Calculated properties

Q: What does r2SCAN meta-GGA give for MgTi2O5 (C2/c) (remark: without LO-TO splitting)?
A: The ω_max(Γ) is 785 cm⁻¹.
In the lab, MgTi2O5 (alloy, Cmcm) shows a highest zone-centre phonon of 782.5 cm⁻¹ (Raman).

Task: estimate the r2SCAN+rVV10 result for Rb2CdCl4 (I4/mmm) (remark: without LO-TO splitting).
Answer: ω_max(Γ) 272 cm⁻¹

Q: What does r2SCAN meta-GGA give for Cd2V2O7 (C2/m) (remark: without LO-TO splitting)?
A: The ω_max(Γ) is 930 cm⁻¹.

Q: What does r2SCAN+rVV10 give for Ag(O2)2F (C2/m) (remark: without LO-TO splitting)?
A: The ω_max(Γ) is 1552 cm⁻¹.

Task: estimate the r2SCAN meta-GGA result for K3NpO4(O2) (P2_1/c) (remark: without LO-TO splitting).
Answer: ω_max(Γ) 887 cm⁻¹

Task: estimate the r2SCAN meta-GGA result for L10 NiCu (remark: without LO-TO splitting).
Answer: ω_max(Γ) 289 cm⁻¹

Task: estimate the r2SCAN meta-GGA result for Cd2OSe (I-42d) (remark: without LO-TO splitting).
Answer: ω_max(Γ) 429 cm⁻¹

Task: estimate the r2SCAN meta-GGA result for MgZn2SeO6 (C2/c) (remark: without LO-TO splitting).
Answer: ω_max(Γ) 734 cm⁻¹

Q: What does r2SCAN+rVV10 give for FrGeCl3 (R3m) (remark: without LO-TO splitting)?
A: The ω_max(Γ) is 236 cm⁻¹.

Task: estimate the r2SCAN meta-GGA result for Dy2Ru2O7 (Fd-3m) (remark: without LO-TO splitting).
Answer: ω_max(Γ) 699 cm⁻¹

Task: estimate the r2SCAN+rVV10 result for Mg2SiSe4 (I-42m) (remark: without LO-TO splitting).
Answer: ω_max(Γ) 436 cm⁻¹

Task: estimate the r2SCAN meta-GGA result for Y2CuGe4O12 (P-1) (remark: without LO-TO splitting).
Answer: ω_max(Γ) 886 cm⁻¹

Q: What does r2SCAN meta-GGA give for the silver indium fluoride Ag2InF6 (P2_1/c) (remark: has imaginary modes; without LO-TO splitting)?
A: The ω_max(Γ) is 474 cm⁻¹.

Q: What does r2SCAN meta-GGA give for the indium gallium fluoride InGaF4 (Cmcm) (remark: without LO-TO splitting)?
A: The ω_max(Γ) is 568 cm⁻¹.

Q: What does r2SCAN+rVV10 give for Pt3P2S8 (P-3m1) (remark: without LO-TO splitting)?
A: The ω_max(Γ) is 732 cm⁻¹.

Q: What does r2SCAN meta-GGA give for BaCaGeO4 (P2_1/m) (remark: has imaginary modes; without LO-TO splitting)?
A: The ω_max(Γ) is 782 cm⁻¹.

Task: estimate the r2SCAN+rVV10 result for C12H18 (P-1) (remark: without LO-TO splitting).
Answer: ω_max(Γ) 3125 cm⁻¹

Q: What does r2SCAN meta-GGA give for Gd2Hf2O5S2 (I4/mmm) (remark: without LO-TO splitting)?
A: The ω_max(Γ) is 864 cm⁻¹.

Task: estimate the r2SCAN meta-GGA result for Ga3O3(PO4) (R3m) (remark: without LO-TO splitting).
Answer: ω_max(Γ) 1136 cm⁻¹

Task: estimate the r2SCAN+rVV10 result for the tungsten telluride WTe2 (P-6m2) (remark: without LO-TO splitting).
Answer: ω_max(Γ) 248 cm⁻¹

Q: What does r2SCAN meta-GGA give for Ba6Ti5OS15 (C222_1) (remark: without LO-TO splitting)?
A: The ω_max(Γ) is 674 cm⁻¹.

Task: estimate the r2SCAN+rVV10 result for Mg5Te4Se (P3m1) (remark: without LO-TO splitting).
Answer: ω_max(Γ) 317 cm⁻¹

Task: estimate the r2SCAN meta-GGA result for hR24-WB3 (R-3m) (remark: without LO-TO splitting).
Answer: ω_max(Γ) 976 cm⁻¹

Q: What does r2SCAN+rVV10 give for CsCuNpS3 (Cmcm) (remark: without LO-TO splitting)?
A: The ω_max(Γ) is 336 cm⁻¹.

Task: estimate the r2SCAN meta-GGA result for intermetallic HfSn (P2_13) (remark: without LO-TO splitting).
Answer: ω_max(Γ) 191 cm⁻¹

Task: estimate the r2SCAN meta-GGA result for the niobium vanadium silicide Nb4V2Si5 (Ibam) (remark: without LO-TO splitting).
Answer: ω_max(Γ) 461 cm⁻¹

Task: estimate the r2SCAN+rVV10 result for PdTe2O5 (C2/c) (remark: without LO-TO splitting).
Answer: ω_max(Γ) 785 cm⁻¹

Task: estimate the r2SCAN meta-GGA result for Th2PON (P3m1) (remark: without LO-TO splitting).
Answer: ω_max(Γ) 498 cm⁻¹

Task: estimate the r2SCAN+U result for K2Fe2O(AsO4)2 (Pnma) (remark: without LO-TO splitting).
Answer: ω_max(Γ) 945 cm⁻¹

Q: What does r2SCAN+rVV10 give for Sr3GeS4 (Pmn2_1) (remark: without LO-TO splitting)?
A: The ω_max(Γ) is 271 cm⁻¹.

Task: estimate the r2SCAN meta-GGA result for the cesium erbium copper selenide CsEr2Cu3Se5 (Cmcm) (remark: has imaginary modes; without LO-TO splitting).
Answer: ω_max(Γ) 232 cm⁻¹

Task: estimate the r2SCAN meta-GGA result for the lithium yttrium molybdenum oxide LiYMo2O8 (P-1) (remark: without LO-TO splitting).
Answer: ω_max(Γ) 979 cm⁻¹